[PBE+U] GdLi3Cl6 (space group C2/c): net magnetic moment = 0.7 μB/atom
[vdW-DF-cx] cuprite (cuprous oxide): volume = 13 Å³/atom; vs observed: volume = 12.96 Å³/atom (diffraction)
[PBE+U] CuSrOTe (space group Cmcm): density of states within about 0.2 eV of the Fermi level = 0.501 states/eV per atom
[PBEsol] BiAgSr (space group P63/mmc): formation energy = -0.6 eV/atom
[GFN1-xTB (tight binding)] Si2CGe (space group I-42d), -1.5% biaxial strain in the (100) plane: computed smallest direct gap = 0.785 eV
[PBEsol] ZnSiN2 (zinc silicon nitride) (space group P3m1): lattice constant a = 3.044 Å, lattice constant c = 5.210 Å, density = 4.826 g/cm³, mean distance to the nearest neighbour = 1.781 Å, shortest distance from Zn to its first shell of neighbours = 1.938 Å, longest distance from Zn to its first shell of neighbours = 2.083 Å
[PBE0@PBE] HfGeSi2O8 (space group Pm): computed band gap = 4.6 eV
[MS2] Sb2Se2Te (space group R3m) (remark: doubtful: it includes the strain energy of another functional's geometry): formation energy = -0.2 eV/atom
[PBE] Au7LiO4 (space group C2/m): mean distance from the Li site to its 2 nearest neighbours = 1.862 Å
[PBEsol] MnLiRb2F6 (space group Fm-3m): volume = 14 Å³/atom
[SevenNet-0 (machine-learned potential)] PbGeCO (space group R3m) (remark: without LO-TO splitting): highest zone-center phonon frequency = 592 cm-1
[SevenNet-0 (machine-learned potential)] Cr2TaTiC2 (space group P4mm): elastic constant C44 = 69.79 GPa
[PBEsol] ZnGdPO (space group R-3m): volume = 16 Å³/atom
[PBE] Al2GaAsSb2 (space group Pm) (remark: without LO-TO splitting): highest zone-center phonon frequency = 335 cm-1
[r2SCAN] Cu2FeF6 (space group P42/mnm): net magnetic moment = 0.7 μB/atom
[rev-vdW-DF2] PbGeO2 (space group P4mm): volume = 17 Å³/atom
[PBEsol] Al4Sb3P (space group P-43m): Poisson's ratio (Hill average) = 0.275, Vickers hardness (empirical estimate) = 4.805 GPa, longitudinal speed of sound in a polycrystal = 5.129 km/s, transverse speed of sound in a polycrystal = 2.857 km/s, elastic Debye temperature = 316.3 K
[PET-MAD-S 1.6 (machine-learned potential)] ZnPbSe2 (space group R-3m): lowest optical phonon at the zone centre (negative if imaginary) = -29.87 cm⁻¹
[PBE] Zn2SSe (space group R3m): hole mass (harmonic mean over directions) = 0.302 m_e
[PBE] CuAu-I ordered InGaAs2 (space group P-4m2): volume = 27 Å³/atom
[PET-OMat-S (machine-learned potential)] SnSiO4 (space group Cmmm): shear modulus (Hill average) = 117.6 GPa, Young's modulus (Hill average) = 298.9 GPa
[r2SCAN] B2 TiRu (space group Pm-3m), +3% uniaxial strain along [001] (remark: without LO-TO splitting): highest zone-center phonon frequency = 222 cm-1
[r2SCAN] TlKTeCl6 (space group I-4m2): computed band gap = 2.5 eV
[vdW-DF-cx] CdPbS2 (space group Cm): volume = 23 Å³/atom
[LDA] Pb3GeSn2 (space group Cm): formation energy = 0.1 eV/atom
[PBEsol] AlCoTi4N2 (space group P-6m2), -3% [0001] uniaxial strain: density of states within about 0.2 eV of the Fermi level = 0.678 states/eV per atom, energy relative to the unstrained cell = 9.983 meV/atom, uniaxial stress, positive in tension = -8.722 GPa
[MACE-MPA-0 (machine-learned potential)] Cu2CN2 (space group I4/mmm), -2.25% biaxial strain in the (100) plane, other dimensions held (remark: without LO-TO splitting): highest zone-center phonon frequency = 1977 cm-1
[rev-vdW-DF2] HfGeTe4 (space group Cmc21) (remark: doubtful: it includes the strain energy of another functional's geometry): formation energy = -0.5 eV/atom
[r2SCAN] Zn2Ni7CoLa2 (space group P-6m2), +3% biaxial strain in (0001), no Poisson relaxation: density of states within about 0.4 eV of the Fermi level = 0.811 states/eV per atom, spin polarisation near the Fermi level = -42.63 %, largest spin moment on one atom = 1.663 μB
[PBEsol] YScGaN3 (space group Imm2): lattice constant a = 3.196 Å, lattice constant b = 4.663 Å, lattice constant c = 9.493 Å, density = 5.766 g/cm³, mean distance to the nearest neighbour = 2.193 Å, shortest distance from Y to its first shell of neighbours = 2.299 Å
[PBEsol] SnTaS4 (space group Cmmm): density = 5.447 g/cm³, mean distance to the nearest neighbour = 2.450 Å, lattice constant a = 8.316 Å, lattice constant b = 8.465 Å, lattice constant c = 3.706 Å, mean distance from the Ta site to its 6 nearest neighbours = 2.441 Å
[PBEsol] Co6Ir (space group P-3m1): density of states within about 0.4 eV of the Fermi level = 1.077 states/eV per atom, spin polarisation near the Fermi level = -29.30 %, largest spin moment on one atom = 1.620 μB